Calculations on cubic Pt2Zn (#227) with LDA yield a formation energy from the elements of 0.10 eV atom⁻¹.
Calculations on CsRhS2 (R3m) with r²SCAN yield a harmonic mean of the directional hole effective masses of 1.237 m₀, an isotropic shear modulus μ (Hill approximation) of 37.16 GPa, a Hill-averaged Young's modulus of 94.55 GPa, a stiffness matrix element C11 of 135.1 GPa and a stiffness matrix element C12 of 48.40 GPa.
Calculations on tetragonal CsCoC4O4 (#82) (under biaxial strain of -0.5% in the (001) plane) with DD-r2SCANH yield a computed band gap of 6.72 eV.
Calculations on monoclinic KNaMnCl6 (#5) (↑↑↓ spin order) with PBEsol+U yield a largest atomic spin magnetic moment of 3.386 μB.
With r²SCAN, we obtain for orthorhombic Sc8AsPBi6 (#71) (under biaxial strain of -1% in the (100) plane) a volume of 24.9 Å³ per atom.
Calculations on tetragonal Ce2CuO4 (#139) with SevenNet-l3i5 (machine-learned potential) yield a bulk modulus B of 126 GPa.
Calculations on tetragonal NiLi8 (#139) with r²SCAN yield a volume of 16.9 Å³ per atom.
Calculations on monoclinic C10H6B2F4N4 (#12) with r2SCAN+D3(BJ) yield a volume of 10.3 Å³ per atom. As measured, C10H6B2F4N4 (C2/m) has a volume of 10.73 Å³/atom (150 K, diffraction).